Within r2SCAN+rVV10, Be4Sb5I in I-4 is found to have a volume per atom of 25.1 Å3/atom.
Within r2SCAN meta-GGA, a (0001) slab of Li3LaAs2 in R-3m is found to have an ionization energy of 3.00 eV.
Na4Mg3ZnH12 in P-1 was studied in r2SCAN meta-GGA, where its B0 equals 43 GPa.
Experiment gives Co2MnGe (Fm-3m) a formation enthalpy of -126.4 kJ/mol, or -0.3275 eV/atom (powder, 298 K, high-temperature direct synthesis calorimetry). Co2MnGe in Fm-3m was studied in r2SCAN meta-GGA, where its heat of formation equals -0.27 eV per atom.
Na2Sn(PO4)2 in P-3 was studied in HSE06 hybrid DFT, where its calculated minimum vertical gap between the valence and conduction bands equals 5.98 eV and its calculated Eg (with SOC) equals 5.82 eV.
Ba2ZnO2Te in P4/mmm was studied in HSE06 hybrid DFT, where its magnetic moment per atom equals 0.00 Bohr magnetons per atom.
Within r2SCAN meta-GGA, the (110) surface of CoRuGa2 in Fm-3m (remark: on (110), O next to Co, H to Ru) is found to have a r2SCAN H2O(g) dissociative chemisorption barrier of 0.50 eV, an energy barrier for H2O dissociation from the molecularly adsorbed state (r²SCAN) of 0.93 eV and a H2O dissociation TS energy (r2SCAN) of 0.5 eV.
Ga11Al12Ge2As23 in P3m1 was studied in G0W0 with the Wannier-Mott model (from r2SCAN) (remark: with the binding by the Wannier-Mott model), where its calculated optical gap E_opt from G_0W_0 plus the Bethe-Salpeter equation equals 0.84 eV.
Within r2SCAN meta-GGA, NaRuO3 in Pn-3 is found to have a site magnetic moment (max.) of 1.38 μB, a volume magnetization μ0M of 0.00 T and an energy of the lowest non-ferromagnetic order relative to the ferromagnetic state of -159 meV per magnetic atom.
Within r2SCAN meta-GGA, CsRhGeSe2S2 in R3 is found to have a magnetic moment per atom of 0.00 Bohr magnetons per atom.
Within r2SCAN+U, V2WO8 in P-3m1 is found to have a B0 of 44 GPa.
Y3Co8Ge in P63/mmc (compare: mixture) was studied in RPBE, where its GGA-RPBE atomic volume equals 15.26 Å3/atom, its formation energy computed using the RPBE functional equals -0.223 eV per atom and its largest atomic magnetic moment calculated with the RPBE functional equals 1.60 μB.
Within r2SCAN meta-GGA, Li2Sc3Zr5N9 in P2/m is found to have a mass per unit volume of 5.62 g cm⁻³, a signed distance to the hull of all other phases (positive above) of 44 meV per atom, a crystal binding energy relative to isolated atoms of 6.40 eV per atom and a D(EF) of 0.17 per eV per atom.
NiPd3AlGe3 in Pm was studied in r2SCAN meta-GGA, where its heat of formation equals -0.46 eV per atom.
Within r2SCAN meta-GGA, CoNi9 in P21 is found to have a site magnetic moment (max.) of 2.06 μB and a Fermi-level spin polarization magnitude of 73 %.
A (1 0 -2) slab of Li3Ca2PN4 in P21/m was studied in r2SCAN meta-GGA, where its ionization energy equals 2.50 eV.
As measured, TiS3 (P21/m) has a volume of 18.12 Å³/atom (293 K, diffraction). Within r2SCAN+rVV10, TiS3 (titanium trisulphide) in P21/m is found to have a volume per atom of 18.6 Å3/atom.
Ac2Sn2O7 in Fd-3m was studied in r2SCAN meta-GGA, where its B0 equals 163 GPa.
Within r2SCAN meta-GGA, Zr2CO in R-3m is found to have an elastic shear modulus of 121 GPa and a tensile modulus of 303 GPa.
Ba(O2)4 in I41/a was studied in r2SCAN meta-GGA, where its mass per unit volume equals 2.52 g cm⁻³ and its crystal binding energy relative to isolated atoms equals 3.41 eV per atom.
Within r2SCAN meta-GGA, ordered Na0.5Li1.5Mg3W5N10 in Pmm2 is found to have a volume per atom of 9.8 Å3/atom.
Within HSE06 hybrid DFT, tialite (dialuminium titanium pentaoxide) is found to have a calculated minimum vertical gap between the valence and conduction bands of 5.02 eV.
Cu23ZnAs7PoS32 in Cm was studied in r2SCANh, where its calculated energy gap equals 0.88 eV.
NbTcTe in F-43m was studied in r2SCAN meta-GGA, where its mass per unit volume equals 8.86 g cm⁻³, its signed distance to the hull of all other phases (positive above) equals 175 meV per atom and its crystal binding energy relative to isolated atoms equals 5.24 eV per atom.